CdIn2SnP4 [I-42m] / r2SCAN+rVV10 / mean atomic volume 25.3 Å^3/atom
NaInTe2 [I4/mcm] / r2SCAN+rVV10 / mean atomic volume 30.9 Å^3/atom; vs observed: volume = 31.53 Å³/atom (diffraction)